{"compound": "Al2PBi", "space_group": "P3m1, trigonal", "system": "+1.6% (11-20) biaxial strain", "method": "GGA-PBEsol", "volume [A^3/atom]": 26.2}
{"compound": "MnP-type NiSi", "space_group": "Pnma, orthorhombic", "method": "PET-OMAD-S (machine-learned potential)", "volume [A^3/atom]": 11.8, "lab value": "volume = 12.10 Å³/atom (diffraction)"}
{"compound": "Li2PbTiO4", "space_group": "I-4m2, tetragonal", "system": "at 2 gigapascals", "method": "GGA-PBEsol", "volume [A^3/atom]": 12.1}
{"compound": "GeSi7", "space_group": "Pmm2, orthorhombic", "system": "at 2 gigapascals", "method": "GFN1-xTB (tight binding)", "volume [A^3/atom]": 21.8}
{"compound": "ScAlO3", "space_group": "R3c, rhombohedral", "method": "r2SCAN+D3(BJ)-ATM", "volume [A^3/atom]": 9.7, "lab value": "ScAlO3 (Pnma): volume = 9.30 Å³/atom (293 K, diffraction)"}
{"compound": "L11 CuPt", "method": "EAM (force field)", "volume [A^3/atom]": 12.8}
{"compound": "Ta3VPt9Cu3", "space_group": "P-6m2, hexagonal", "method": "GGA-PBE", "volume [A^3/atom]": 15.3}
{"compound": "MgSiN2", "space_group": "P3m1, trigonal", "method": "GGA-PBE", "volume [A^3/atom]": 11.1}
{"compound": "ZnSnO3", "space_group": "C2/m, monoclinic", "system": "-1% uniaxial strain parallel to [010]", "method": "rigid-ion Morse (force field)", "volume [A^3/atom]": 12.1}
{"compound": "InGaAl2P4", "space_group": "Pmm2", "method": "DFT-LDA", "volume [A^3/atom]": 21.0}
{"compound": "WMo2ReS8", "space_group": "Imm2, orthorhombic", "method": "GFN1-xTB (tight binding)", "remark": "doubtful: it relaxed to a cell whose proportions differ from the given one's by over 8%", "volume [A^3/atom]": 17.5}
{"compound": "Mg3ZnO4", "space_group": "P2/m", "method": "r²SCAN", "volume [A^3/atom]": 9.4}
{"compound": "Mn3Al", "space_group": "I4/mmm, tetragonal", "system": "+1% (001) biaxial strain", "method": "GGA-PBEsol", "volume [A^3/atom]": 12.0}
{"compound": "ZrHfSiO6", "space_group": "P2, monoclinic", "system": "+3% uniaxial strain parallel to [010]", "method": "GGA-PBEsol", "volume [A^3/atom]": 20.7}
{"compound": "B2 ScCd", "space_group": "Pm-3m", "method": "PET-OMat-S (machine-learned potential)", "volume [A^3/atom]": 22.3}
{"compound": "BaFe2PAs", "space_group": "I4mm, tetragonal", "system": "+2.4% uniaxial strain parallel to [110]", "method": "GGA-PBEsol", "volume [A^3/atom]": 18.2}